Calculated properties

tetragonal GaZn2CuTe4 [#121], -0.8% (100) biaxial strain
functional: PBEsol
volume: 27 Å³ per atom

monoclinic InSnRbBr4Cl2 [#5]
functional: PET-MAD-S 1.6 (machine-learned potential)
highest zone-centre vibration of the computed cell: 227.5 cm⁻¹

monoclinic InTl2CsBr4 [#10]
functional: r2SCAN
volume: 40 Å³ per atom

rhombohedral RaLi4Sb2 [#166]
functional: r2SCAN+rVV10
calculated band gap: 0.8 eV

Ba2InSn3 [Cm]
functional: PBEsol
calculated band gap: 0.0 eV

PtS [P42/mmc], +2.25% shear strain between [110] and [001]
functional: BLYP
remark: doubtful: the gap is so narrow that the bands may be crossed or inverted
calculated band gap: 0.1 eV
experiment: unstrained PtS (tetragonal, B17, P42/mmc): optical gap 0.8 eV (polycrystal)

rhombohedral Li2KSb [#166]
functional: PBEsol
volume: 27 Å³ per atom

BaSr2CaTe4 [P2/m]
functional: PBEsol
volume: 36 Å³ per atom

orthorhombic HfGe2 (hafnium digermanide) [#63], -3% (010) biaxial strain
functional: r2SCAN
longest distance from Ge to its first shell of neighbours: 2.852 Å
strain normal to the (010) plane: 2.832 %

monoclinic Pt3PdS4 [#12]
functional: PET-MAD-S 1.6 (machine-learned potential)
lowest optical phonon at the zone centre (negative if imaginary): -108.3 cm⁻¹

trigonal Sr3SSe2 [#164]
functional: PET-MAD-S 1.6 (machine-learned potential)
formation energy: -2.4 eV per atom

orthorhombic CoRhMo2 [#47], +3.6% axial strain in the [001] direction
functional: PET-MAD-S 1.6 (machine-learned potential)
remark: without LO-TO splitting
highest zone-center phonon: 229 cm⁻¹

Ag2ZnSiSTe3 [Cm], on the lattice of Ag2CdSiSTe3
functional: PBEsol
remark: doubtful: the gap is so narrow that the bands may be crossed or inverted
calculated smallest direct gap: 0.129 eV

tetragonal Ga2Te5 (digallium pentatelluride) [#87]
functional: DD-PBE0
calculated smallest direct gap: 1.443 eV
experiment: Ga2Te5 (I4/m): smallest direct gap 1.36 eV (film, optical absorption corrected for scattering)

rhombohedral TiSiC2 [#160]
functional: r2SCAN
lattice constant a: 3.184 Å
lattice constant c: 31.97 Å
density: 3.550 g/cm³
mean distance to the nearest neighbour: 1.936 Å
shortest distance from Si to its first shell of neighbours: 1.883 Å
longest distance from Si to its first shell of neighbours: 1.936 Å

tetragonal NiPtCo2Cu2 [#123]
functional: OFR2
volume: 12 Å³ per atom